Simulation summary

crystal, symmetry, case, functional, result, lab value
barium strontium oxide BaSrO2, P-6m2, +1% [11-20] uniaxial strain, HSE06@PBE, theoretical lowest direct band-gap energy E_dir 4.468 eV, -
Al4NP2As, P3m1, at 7.5 GPa, MS1, theoretical lowest direct band-gap energy E_dir 0.440 eV, -
KMgSbBr2Cl4, C2, -, DFT-HSE06, theoretical lowest direct band-gap energy E_dir 4.142 eV, -
calcium titanium oxide Ca4Ti3O10, I4/mmm, -, DFT-PBEsol, theoretical lowest direct band-gap energy E_dir 2.236 eV, -
C12H12N2Te2, P-1, +2.4% axial strain along [001] at fixed cross-section, DFT (LDA), theoretical lowest direct band-gap energy E_dir 1.215 eV, -
scandium aluminum tantalum oxide ScAlTa2O8, P2, -, DFT-PBEsol, theoretical lowest direct band-gap energy E_dir 3.784 eV, -
KSiN5O2, P21/c, -, DFT-HSE06, theoretical lowest direct band-gap energy E_dir 2.696 eV, -
α-cristobalite GeO2, P41212, -, GW (G₀W₀@HSE06), theoretical lowest direct band-gap energy E_dir 6.971 eV, "GeO2 (rutile, P42/mnm): band gap = 4.6 eV"
C6H10INPbS2, P-1, -, HSE06+D3, theoretical lowest direct band-gap energy E_dir 3.877 eV; harmonic average of the effective mass of holes over crystal directions 2.060 m0, -
copper niobium oxide CuNbO3, C2/m, +1.5% [001] uniaxial strain, B3LYP, theoretical lowest direct band-gap energy E_dir 2.698 eV, "unstrained CuNbO3 (C2/m): smallest direct gap = 2.09 eV (powder, diffuse reflectance)"
Tl2RbAsF6, Fm-3m, -, DFT-HSE06, theoretical lowest direct band-gap energy E_dir 3.952 eV; median optical transition energy 9.019 eV, -
C34H44, P-1, at a pressure of 1 GPa, HSE06+D3, theoretical lowest direct band-gap energy E_dir 2.147 eV; harmonic average of the effective mass of holes over crystal directions 5.521 m0, -
Ba2AlNbO6, Fm-3m, -, DFT (LDA), theoretical lowest direct band-gap energy E_dir 3.121 eV, -
C14H30Cl2N4O8, P1, at 1 GPa, M05-2X, theoretical lowest direct band-gap energy E_dir 8.929 eV, -
SrHOCl, C2/m, -, DFT-HSE06, theoretical lowest direct band-gap energy E_dir 6.393 eV, -
CsCdAlP2, C2/m, -, DFT-r2SCAN, theoretical lowest direct band-gap energy E_dir 1.454 eV, -